Calculated properties

10H-zinc sulfide (-3% axial strain in the [1-100] direction) was studied in DFT-PBE, where its hole eff. mass (directional harmonic avg.) equals 0.433 m₀. Measurements on unstrained ZnS (phase not stated) find a hole mass of 0.59 m_e.

Within DFT (LDA), orthorhombic ordered Ba0.5Sr0.5Zr0.5Ti0.5O3 [Pmmm, #47] is found to have an enthalpy of formation of -3.60 eV atom⁻¹.

Within DFT-PBE, cubic lutetium pyrogermanate is found to have a conduction-band effective mass of 0.31 m₀.

Mn2Co21B6 [Fm-3m] was studied in DFT-PBE, where its computed band gap equals 0.00 eV.

Within DFT (LDA), orthorhombic Al3P2As [Imm2, #44] is found to have an enthalpy of formation of -0.56 eV atom⁻¹.

Within RPBE, Ni2NCl [P3m1] is found to have a V/N of 14.1 Å³ per atom.

Within DFT (r2SCAN), trigonal Co5Pt2Cu [P3m1, #156] (+1% isotropic strain within the (0001) plane) is found to have a computed band gap of 0.00 eV.

orthorhombic lanthanum scandate [Pnma, #62] was studied in DFT-PBEsol, where its V/N equals 13.1 Å³ per atom. As measured, it has a volume of 13.31 Å³/atom (diffraction).

hexagonal MgLaTl [P-62m, #189] (-0.8% axial strain in the [11-20] direction) was studied in DFT-PBEsol, where its V/N equals 27.5 Å³ per atom. When unstrained MgLaTl (P-62m) is measured, the volume is 28.07 Å³/atom (diffraction).

Within DFT-PBEsol, trigonal Cd6Se5Te [P3m1, #156] is found to have an enthalpy of formation of -0.53 eV atom⁻¹.

simple cubic antimony was studied in AM05 (remark: doubtful), where its DOS within ~0.2 eV of EF equals 0.477 states/eV per atom.

monoclinic Sr2AlTaO6 (strontium aluminum tantalate) [C2/m, #12] was studied in DFT-PBEsol (remark: doubtful), where its hole eff. mass (directional harmonic avg.) equals 1.108 m₀.